Simulation summary

1. rock salt KF: PBE+D3 (remark: of the electrons alone, at long wavelengths) refraction index 1.41, birefringence magnitude 0.000 [experimental value: refractive index = 1.362 (carobbiite, at 589 nm)]
2. olivine LiFePO4, lattice parameters and atomic positions from r2SCAN+U: PBEsol (remark: on the structure from r²SCAN+U, of the electrons alone, at long wavelengths) refraction index 2.07, birefringence magnitude 0.187 [experimental value: refractive index = 1.695 (triphylite, at 589 nm, middle principal value), size of the birefringence = 0.007 (triphylite, at 589 nm)]
3. spinel MnFe2O4 (space group Fd-3m, #227): HSE06 (remark: of the electrons alone, at long wavelengths) refraction index 2.30, birefringence magnitude 0.000 [experimental value: refractive index = 2.3 (jacobsite, at 589 nm)]
4. rhombohedral B4C (space group R-3m, #166): PBE0 (remark: of the electrons alone, at long wavelengths) refraction index 2.68, birefringence magnitude 0.252 [experimental value: refractive index = 3.231 (trigonal, at 589 nm)]
5. ZnTe (space group F-43m): HSE06 (remark: of the electrons alone, at long wavelengths) refraction index 2.71, birefringence magnitude 0.000 [experimental value: refractive index = 2.91 (cubic (-43m), at 700 nm)]
6. BaZnP2O7 (space group P-1, #2): HSE06 (remark: of the electrons alone, at long wavelengths) refraction index 1.65, birefringence magnitude 0.0519
7. BaZnF4 (space group Cmc2_1, #36): r²SCAN0 (remark: of the electrons alone, at long wavelengths) refraction index 1.51, birefringence magnitude 0.0272 [experimental value: refractive index = 1.498 (single crystal, least principal value, along b axis (A21am setting))]
8. orthoferrite YbFeO3 (space group Pnma, #62): HSE06+D3 (remark: of the electrons alone, at long wavelengths) refraction index 2.25, birefringence magnitude 0.0421 [experimental value: size of the birefringence = 0.042 (orthorhombic perovskite, at 633 nm)]
9. orthorhombic GeS: revPBE+D3 (remark: D3 may have made this false; of the electrons alone, at long wavelengths) refraction index 3.47, birefringence magnitude 0.115 [experimental value: refractive index = 3.267 (at 589 nm)]
10. tetragonal CdP2, geometry optimized with r2SCAN: HSE06 (remark: on the structure from r²SCAN, of the electrons alone, at long wavelengths) refraction index 2.86, birefringence magnitude 0.0961 [experimental value: refractive index = 3.422 (single crystal, at 632.8 nm, in the basal plane, 293 K)]
11. trirutile MgTa2O6: revPBE+D3 (remark: of the electrons alone, at long wavelengths) refraction index 2.24, birefringence magnitude 0.102 [experimental value: refractive index = 2.07 (in the basal plane, direct focusing in a polarizing microscope)]
12. Be3Al2Si6O18 (space group P6/mcc), on the r2SCAN structure: r²SCAN with independent particles and HSE06's gap, at long wavelengths refraction index 1.54, birefringence magnitude 0.00281 [experimental value: refractive index = 1.579 (beryl, at 589 nm), size of the birefringence = 0.006 (beryl, at 589 nm, uniaxial negative)]
13. zinc-blende InP (space group F-43m): PBE+D3 (remark: of the electrons alone, at long wavelengths) refraction index 3.34, birefringence magnitude 0.000 [experimental value: refractive index = 3.29 (at 1000 nm)]
14. ZnSe: r²SCAN+D3 (remark: of the electrons alone, at long wavelengths) refraction index 2.53, birefringence magnitude 0.000 [experimental value: refractive index = 2.42 (infrared)]
15. cristobalite-type BPO4, geometry optimized with r2SCAN: r²SCAN with independent particles and r²SCAN's gap, at 589 nm refraction index 1.63, birefringence magnitude 0.0137 [experimental value: refractive index = 1.597 (high-cristobalite type, at 589 nm, mean index), size of the birefringence = 0.0052 (at 1014 nm)]
16. chalcopyrite ZnSnP2 (space group I-42d, #122): B3LYP (remark: of the electrons alone, at long wavelengths) refraction index 3.17, birefringence magnitude 0.0184
17. BaNiF4 (space group Cmc2_1, #36): PBE (remark: of the electrons alone, at long wavelengths) refraction index 1.73, birefringence magnitude 0.204
18. perovskite SmScO3: r²SCANh (remark: of the electrons alone, at long wavelengths) refraction index 2.06, birefringence magnitude 0.0541 [experimental value: SmScO3 (Pnma): refractive index = 2.07 (film, ellipsometry at 400 nm)]
19. RbTiO(AsO4) (space group Pna2_1, #33): revPBE+D3 (remark: of the electrons alone, at long wavelengths) refraction index 1.96, birefringence magnitude 0.120 [experimental value: refractive index = 1.8114 (single crystal, at 1064 nm, middle principal value, 293 K), size of the birefringence = 0.0782 (at 1064 nm)]
20. SmNbO4 (space group C2/c, #15): r²SCAN0 (remark: of the electrons alone, at long wavelengths) refraction index 2.01, birefringence magnitude 0.0957
21. α-Al2O3 (space group R-3c), on the r2SCAN+rVV10 structure: r2SCAN (remark: of the electrons alone, at long wavelengths) refraction index 1.75, birefringence magnitude 0.00890 [experimental value: refractive index = 1.77 (sapphire, visible), size of the birefringence = 0.0082 (corundum, at 589 nm)]
22. rock-salt KBr (space group Fm-3m): HSE06 (remark: of the electrons alone, at long wavelengths) refraction index 1.55, birefringence magnitude 0.000 [experimental value: refractive index = 1.559 (cubic, at 589 nm, 298 K)]
23. 1T-ZrS2, structure from r2SCAN with the rVV10 vdW correction: r²SCAN+rVV10 with independent particles and HSE06's gap, at long wavelengths refraction index 2.84, birefringence magnitude 0.388 [experimental value: refractive index = 3.14 (at 589 nm, middle principal value)]
24. β-PbF2, geometry optimized with r2SCAN: HSE06 (remark: on the structure from r²SCAN, of the electrons alone, at long wavelengths) refraction index 1.74, birefringence magnitude 0.000 [experimental value: refractive index = 1.7649 (cubic, single crystal, at 600 nm)]